Calculated properties

With HISS, we obtain for the (010) surface of orthorhombic F4 Ni1 Sr1 (Cmc21) (slab thickness = 14.3 Å) (remark: not the ground state) a net spin moment of 0.3 μ_B/atom.
Calculations on tetragonal Fe8 Pt1 (I4/mmm) with HSE06 yield a net spin moment of 2.6 μ_B/atom.
Calculations on a (100) film of FeCo2Pt (about 7 Å thick, with Ru for the outermost Fe) with r²SCAN yield a net spin moment of 1.7 μ_B/atom.
Calculations on the (110) surface of MnAgAl2 (P4/mmm) (3.9 Å film) with HSE06 yield a net spin moment of 1.0 μ_B/atom.
Calculations on the (100) surface of orthorhombic Ba1 N3 V1 (Cmcm) (slab thickness = 8.5 Å) with r²SCAN yield a net spin moment of 0.1 μ_B/atom.
With HSE06, we obtain for the (110) surface of orthorhombic S1 V1 (Pnma) (slab thickness = 5.5 Å) (remark: doubtful) a net spin moment of 0.9 μ_B/atom.
With vdW-DF-C09, we obtain for the (010) surface of orthorhombic Ge1 Mn1 Zr1 (Pnma) (slab thickness = 7.4 Å) a net spin moment of 0.7 μ_B/atom.
With PBEsol, we obtain for Mn2Ni10AlGa3 (Amm2) a net spin moment of 0.5 μ_B/atom.
With r²SCAN, we obtain for monoclinic Co1 Cu4 Ni1 Pt1 (C2/c) a net spin moment of 0.4 μ_B/atom.
Calculations on tetragonal Co2 Pt1 (I41/amd) with r²SCAN yield a net spin moment of 1.4 μ_B/atom.
With r²SCAN, we obtain for a thin (11-20)-oriented layer of Ba1 F6 Mo1 (approximately 11 Å thick, indexed in the ordered unit cell, with Br on the outermost F sites) a net spin moment of 0.2 μ_B/atom.
With WC, we obtain for hexagonal Co3 Mn1 (P-6m2) (remark: doubtful) a net spin moment of 0.7 μ_B/atom. In the lab, Co0.75Mn0.25 (alloy, Fm-3m) shows a saturation moment per atom of 0.5 μB (magnetisation).
Calculations on triclinic B1 Co1 Ni2 (P1) with r²SCAN yield a net spin moment of 0.6 μ_B/atom.
Calculations on the (0001) surface of hcp Co (P63/mmc) (slab thickness = 9.9 Å) with LDA yield a net spin moment of 1.6 μ_B/atom.
Calculations on CrMoRu6Al4 (Amm2) with PBEsol yield a net spin moment of 0.1 μ_B/atom.
With r²SCAN, we obtain for the (100) surface of Pt6Ni5Al (C2/m) (19.4 Å film) a net spin moment of 0.5 μ_B/atom.